r2SCAN run on ordered NaSn₀.₅Si₀.₅S₂ (I-42m) finished: volume = 23 Å³ per atom
r2SCAN run on Pt₈In₂As (P4/mmm) finished: volume = 16 Å³ per atom
r2SCAN run on K₃PrS₃ (R-3c) finished: volume = 28 Å³ per atom
r2SCAN run on LiAsH₂ (P-42₁m) finished: volume = 15 Å³ per atom
r2SCAN+rVV10 run on KLu₂PS₂ (R-3m) finished: volume = 23 Å³ per atom
r2SCAN+rVV10 run on LuInTe₂ (P6₃/mmc) finished: volume = 32 Å³ per atom
PBE run on RhPd₇ (Fm-3m) finished: volume = 15 Å³ per atom
r2SCAN+U run on Li₃VO₄ (Cmcm) finished: volume = 11 Å³ per atom [experiment: Li3VO4 (Pmn21): volume 10.65 Å³/atom (diffraction)]
HSEsol run on KAg₂I₃ (P2₁/m) finished: volume = 39 Å³ per atom
r2SCAN+D4 run on CdWCl₆ (P-6m2), spin-paired calculation finished: volume = 35 Å³ per atom
PBE run on CsCrBr₂Cl₂ (C2/c) finished: volume = 41 Å³ per atom
r2SCANh run on Sr2ZnGe2OS6 (P-421m) finished: volume = 23 Å³ per atom [experiment: volume 22.92 Å³/atom (293 K, diffraction)]
r2SCAN run on KBaZn₂As₂ (P6₃/mmc) finished: volume = 26 Å³ per atom
r2SCAN run on Sc₂P₃ (Pmn2₁) finished: volume = 19 Å³ per atom
r2SCAN run on Na₃FeO₂ (Ibam) finished: volume = 14 Å³ per atom
PBE run on Cs₂CdCrCl₆ (P4₂/mnm) finished: volume = 29 Å³ per atom
r2SCAN+U run on LiMn₂AsO₆ (R3) finished: volume = 10 Å³ per atom
r2SCAN run on ZrCo₃B₂ (P6/mmm) finished: volume = 10 Å³ per atom [experiment: volume 10.39 Å³/atom (diffraction)]
r2SCAN run on Sr₂MgUO₆ (C2/m) finished: volume = 14 Å³ per atom
r2SCAN run on ScPtSi (P-6m2) finished: volume = 17 Å³ per atom
r2SCAN run on Sm₂CoCrO₆ (P2₁/c) finished: volume = 11 Å³ per atom
r2SCAN run on ZrAl4C4 (R-3m) finished: volume = 12 Å³ per atom
r2SCAN+rVV10 run on TiRuP₂ (P2₁/m) finished: volume = 15 Å³ per atom
r2SCAN+rVV10 run on Hf2VTe2 (I4/mmm), no spin finished: volume = 23 Å³ per atom